DFT results

- V4N in Pm-3m: SevenNet-0 (machine-learned potential) average volume per atom 11.7 Å3/atom
- Re2Co4TlGa in R-3m: GGA-PBE (remark: not the ground state) average volume per atom 13.7 Å3/atom
- NaCl-type aluminium antimonide, at 0.5 GPa: GGA-PBE average volume per atom 23.7 Å3/atom [measured: AlSb (F-43m) at ambient pressure: volume 28.86 Å³/atom (diffraction)]
- MnGa4 in Im-3m, (001) plane strained biaxially by +3.6%: PET-OMat-S (machine-learned potential) average volume per atom 18.5 Å3/atom
- AlBN2 in P-3m1: LDA average volume per atom 11.3 Å3/atom
- Cd2HgSTe2 in Imm2, +0.8% axial strain in the [001] direction: r²SCAN average volume per atom 32.0 Å3/atom
- ordered Hg0.25Zn0.75S in Pm, at 4.5 GPa: GGA-PBEsol average volume per atom 19.6 Å3/atom
- wurtzite InSb in P63mc, -1% biaxial strain in the (0001) plane: LDA average volume per atom 33.5 Å3/atom [measured: unstrained InSb (F-43m): volume 33.98 Å³/atom (diffraction)]